InGa2AlAs4 in Cm, under uniaxial strain of -0.75% in the [001] direction
functional: TASK
remark: doubtful
conduction-band effective mass: 0.19 m_e

palladium diantimonide (PdSb2) in C2/c
functional: optB88-vdW
E_f: -0.14 eV atom⁻¹

Cs2Pb2Cl3Br3 in Cm, (100)-plane biaxial strain: -1.6%
functional: HSE06@PBE
computed band gap E_g: 1.89 eV
measured: unstrained CsPbBr1.5Cl1.5 (alloy, Pnma): band gap 2.72 eV

Sr2BiNbO6 in P4/mmm
functional: LDA
density of states within about 0.2 eV of the Fermi energy: 0.134 states/eV per atom

NbMoAl10 in R-3
functional: r2SCAN
remark: doubtful: it includes the strain energy of another functional's geometry
E_f: -0.28 eV atom⁻¹

tungsten digermanide (WGe2) in I4/mmm, 1.5 GPa
functional: r2SCAN
wavenumber of the lowest-lying optical phonon at the Brillouin zone centre (negative if imaginary): 171.0 1/cm

rhombohedral BaTiO3 in R3m, +0.8% biaxial strain in the (10-10) plane
functional: rigid-ion Morse (force field)
remark: doubtful
elastic strain energy: 1.582 meV atom⁻¹
⟨σ_∥⟩ (tension positive): 2.454 GPa

ordered Sn0.25Si0.75O2 in C2
functional: PBE
volume: 16.0 Å³ per atom

ordered CdS0.5Te0.5 in P-4m2, (110)-plane biaxial strain: +1%
functional: PET-OMat-S (machine-learned potential)
volume: 31.2 Å³ per atom

Li2HfVO4 in P4/mmm
functional: PBE
net spin moment: 0.24 Bohr magnetons per atom

HfSnO4 in Cmmm, ε = +1% along [001], all other strain components zero
functional: PET-OMat-S (machine-learned potential)
remark: without LO-TO splitting
highest Γ-point phonon frequency: 726 1/cm

GeSe in P63/mmc
functional: rev-vdW-DF2
E_f: -0.18 eV atom⁻¹
measured: GeSe (Pnma): formation enthalpy -50.3 kJ/mol (298.15 K, fluorine combustion calorimetry)